formula	symmetry	theory	remark	highest zone-center phonon [cm-1]	measured
rock-salt ZnO	Fm-3m	HSE06	without LO-TO splitting	236	ZnO (P63mc): highest zone-centre phonon 552 cm⁻¹ (the silent B1 mode, at 10 K, by inelastic neutron scattering, on a single crystal)